Computed values

Compound	Space group	System	Functional	Remark	Result	measured
Ta2Nb2MoP5	P-6m2	P-6m2 order with 13% unlike pairs	AM05	-	average DOS within approximately ±0.4 eV of the Fermi level 0.309 states/eV per atom	-
Ba2Fe2O7	Fd-3m	on the lattice of Ba2Ru2O7	DFT-PBEsol	-	average DOS within approximately ±0.4 eV of the Fermi level 0.586 states/eV per atom; spin polarisation in the vicinity of the Fermi level 5.90 %; maximum atom-resolved spin moment 2.419 μ_B	-
Mg4Hf4Cu3AgAu4	P-43m	-	DFT-PBEsol	-	average DOS within approximately ±0.4 eV of the Fermi level 0.459 states/eV per atom	-
Sr2CaMgCu4Sb4	C2/m	+1% biaxial strain in the (001) plane, other dimensions held	DFT-PBEsol	-	average DOS within approximately ±0.4 eV of the Fermi level 0.114 states/eV per atom; E_strained − E_unstrained 1.835 meV atom⁻¹; average of the two in-plane principal stresses (tension taken as positive) 1.278 GPa	-
CoAg2Ni6Cu6	Fmm2	at 6 GPa	DFT-r2SCAN	-	average DOS within approximately ±0.4 eV of the Fermi level 0.696 states/eV per atom; spin polarisation in the vicinity of the Fermi level -57.02 %; maximum atom-resolved spin moment 1.914 μ_B	-
MoSn4S10	P-3m1	-	rMS-RPBEl	-	average DOS within approximately ±0.4 eV of the Fermi level 0.176 states/eV per atom	-
NiWS4	P2/c	-	HISS	-	average DOS within approximately ±0.4 eV of the Fermi level 0.366 states/eV per atom	-
CrAsS2	C2/m	on the lattice of CrSbS2	DFT-HSE06	-	average DOS within approximately ±0.4 eV of the Fermi level 0.165 states/eV per atom; maximum atom-resolved spin moment 2.964 μ_B	-
Na2AgAuTe2	P-6m2	-	DFT-HSE06	-	average DOS within approximately ±0.4 eV of the Fermi level 0.030 states/eV per atom	-
Sc5BiSiSe3S2	Cm	-	DFT-r2SCAN	-	average DOS within approximately ±0.4 eV of the Fermi level 0.313 states/eV per atom	-
La3V2O7	I4/mmm	-	DFT-HSE06	not the ground state	average DOS within approximately ±0.4 eV of the Fermi level 0.107 states/eV per atom; spin polarisation in the vicinity of the Fermi level 65.33 %	-
In8Ge3	C2/m	-	DFT-PBEsol	doubtful	average DOS within approximately ±0.4 eV of the Fermi level 0.427 states/eV per atom	-
Nb7Co6	R-3m	at 12 GPa	BEEF-vdW	-	average DOS within approximately ±0.4 eV of the Fermi level 1.027 states/eV per atom	-
V2CrRh5	Amm2	Amm2 order with 50% unlike pairs	DFT-HSE06	-	average DOS within approximately ±0.4 eV of the Fermi level 0.684 states/eV per atom	-
MoNbS4	Pmma	-	GFN1-xTB (tight binding)	-	average DOS within approximately ±0.4 eV of the Fermi level 0.643 states/eV per atom; highest zone-center phonon frequency of the computed cell 370.2 1/cm	-
YRh4Si6	I-42m	-	DFT-r2SCAN	-	average DOS within approximately ±0.4 eV of the Fermi level 0.287 states/eV per atom	-
PuGa	I4/mmm	-	WC	-	average DOS within approximately ±0.4 eV of the Fermi level 2.340 states/eV per atom; spin polarisation in the vicinity of the Fermi level 76.32 %; maximum atom-resolved spin moment 4.962 μ_B	-
Ga3Al3N4Sb2	P3m1	-	r2SCAN-L	-	average DOS within approximately ±0.4 eV of the Fermi level 0.199 states/eV per atom	-
Co2N	Pnnm	-	DFT (LDA)	-	average DOS within approximately ±0.4 eV of the Fermi level 0.837 states/eV per atom	-
VZrPt2S8	P3m1	at 1 GPa	r2SCAN+D3(BJ)	-	average DOS within approximately ±0.4 eV of the Fermi level 0.269 states/eV per atom; spin polarisation in the vicinity of the Fermi level 67.72 %; maximum atom-resolved spin moment 1.402 μ_B	-
plutonium (Pu)	I4/mmm	-	MS1	-	average DOS within approximately ±0.4 eV of the Fermi level 2.756 states/eV per atom; maximum atom-resolved spin moment 4.286 μ_B	-
Al5GaPN2Sb3	Cm	-	LAK	-	average DOS within approximately ±0.4 eV of the Fermi level 0.081 states/eV per atom	-
K2Ag2TiS4	C2	-	OFR2	-	average DOS within approximately ±0.4 eV of the Fermi level 0.193 states/eV per atom; spin polarisation in the vicinity of the Fermi level 32.69 %; maximum atom-resolved spin moment 0.201 μ_B	-
UIr	P21/c	-	optPBE-vdW	-	average DOS within approximately ±0.4 eV of the Fermi level 2.422 states/eV per atom; spin polarisation in the vicinity of the Fermi level 43.75 %; maximum atom-resolved spin moment 1.368 μ_B	ordered moment = 0.6 μB (for U)
Rh4Au2Ni5	P-1	-	DFT-HSE06	doubtful: the cell isn't fully relaxed	average DOS within approximately ±0.4 eV of the Fermi level 0.381 states/eV per atom; spin polarisation in the vicinity of the Fermi level -36.84 %; maximum atom-resolved spin moment 1.177 μ_B	-
Pb3Zn4S3Te4	R3m	-	DFT-r2SCAN	-	average DOS within approximately ±0.4 eV of the Fermi level 0.146 states/eV per atom	-
VSn2	Fddd	-	DFT-PBEsol	-	average DOS within approximately ±0.4 eV of the Fermi level 0.690 states/eV per atom; Hill-averaged shear modulus GH 58.68 GPa; Hill Young's modulus EH 148.9 GPa; νH 0.269; vL (polycrystal) 4.781 km s⁻¹; isotropic aggregate VS 2.687 km s⁻¹	-
SrCaNi8Sn4	I422	+2.4% biaxial strain in the (110) plane, other dimensions held	DFT-r2SCAN	-	average DOS within approximately ±0.4 eV of the Fermi level 0.754 states/eV per atom; E_strained − E_unstrained 14.04 meV atom⁻¹; average of the two in-plane principal stresses (tension taken as positive) 5.523 GPa	-
Nb4Ru2NiAl9	P4mm	-	DFT-PBEsol	-	average DOS within approximately ±0.4 eV of the Fermi level 0.681 states/eV per atom; Hill-averaged shear modulus GH 64.85 GPa; Hill Young's modulus EH 170.9 GPa; elastic stiffness constant C11 225.2 GPa; elastic stiffness constant C12 115.7 GPa; elastic stiffness constant C13 130.7 GPa	-
Mn2Co3In	P-3m1	-	DFT-r2SCAN	-	average DOS within approximately ±0.4 eV of the Fermi level 0.878 states/eV per atom; spin polarisation in the vicinity of the Fermi level 3.41 %; maximum atom-resolved spin moment 3.161 μ_B	-
HfScIr2	P42/mmc	-	DFT (LDA)	doubtful: the cells may differ in a second way, such as a distortion that only some of them made, so their differences needn't come from the stated change	average DOS within approximately ±0.4 eV of the Fermi level 0.704 states/eV per atom	-
Nb2MnPt9	P4/mmm	-	DFT-HSE06	-	average DOS within approximately ±0.4 eV of the Fermi level 0.300 states/eV per atom; spin polarisation in the vicinity of the Fermi level 1.98 %; maximum atom-resolved spin moment 4.489 μ_B	-